First-principles data

[PBEsol] Sn2Mo3V3 in R32 (remark: without LO-TO splitting): highest-frequency Γ mode without LO–TO splitting = 266 cm^-1
[PBEsol] MgO in P6_3/m (remark: without LO-TO splitting): highest-frequency Γ mode without LO–TO splitting = 666 cm^-1 [experimental value: MgO (rocksalt, Fm-3m): highest zone-centre phonon = 396 cm⁻¹ (single crystal, 300 K, infrared spectroscopic ellipsometry)]
[PBEsol] rutile-type CaBr2 in P4_2/mnm (remark: without LO-TO splitting): highest-frequency Γ mode without LO–TO splitting = 207 cm^-1
[PET-OMat-S (machine-learned potential)] La2SnSe in R-3m (remark: without LO-TO splitting): highest-frequency Γ mode without LO–TO splitting = 141 cm^-1
[PBEsol] W5Nb3 in Im-3m (remark: without LO-TO splitting): highest-frequency Γ mode without LO–TO splitting = 266 cm^-1
[PET-MAD-S 1.6 (machine-learned potential)] Cd2Li2Cs2Se3S in C2 (remark: without LO-TO splitting): highest-frequency Γ mode without LO–TO splitting = 331 cm^-1
[SevenNet-0 (machine-learned potential)] In2TlKCl4 in P2/m (remark: without LO-TO splitting): highest-frequency Γ mode without LO–TO splitting = 164 cm^-1
[HISS+SOC] MgPd2Cu in Fm-3m (remark: without LO-TO splitting): highest-frequency Γ mode without LO–TO splitting = 277 cm^-1
[PBEsol] SrCa5P3At3 in Cm, at 4.5 GPa (remark: without LO-TO splitting): highest-frequency Γ mode without LO–TO splitting = 299 cm^-1
[LDA] La2Ge2Te in R-3m (remark: without LO-TO splitting): highest-frequency Γ mode without LO–TO splitting = 168 cm^-1
[rVV10] AsSbOS2 in P4/nmm (remark: without LO-TO splitting): highest-frequency Γ mode without LO–TO splitting = 447 cm^-1
[PET-OMAD-S (machine-learned potential)] AlInP2 in Pmm2 (remark: without LO-TO splitting): highest-frequency Γ mode without LO–TO splitting = 442 cm^-1
[SevenNet-0 (machine-learned potential)] Si6CSn2Ge3 in C2, +0.8% biaxial strain in the (001) plane (remark: without LO-TO splitting): highest-frequency Γ mode without LO–TO splitting = 565 cm^-1
[MACE-MPA-0 (machine-learned potential)] orthorhombic ScGdO3, -1% uniaxial strain along [001] (remark: without LO-TO splitting): highest-frequency Γ mode without LO–TO splitting = 632 cm^-1 [experimental value: unstrained ScGdO3 (Pnma): highest zone-centre phonon = 669 cm⁻¹ (single crystal, polarized Raman scattering at room temperature)]
[PBEsol] KC in P-62m (remark: without LO-TO splitting): highest-frequency Γ mode without LO–TO splitting = 1855 cm^-1 [experimental value: KC (I41/acd): highest zone-centre phonon = 1821 cm⁻¹ (powder, Raman)]
[r²SCAN] CaSbNO2 in Ima2, on the lattice of SrSbNO2 (remark: without LO-TO splitting): highest-frequency Γ mode without LO–TO splitting = 806 cm^-1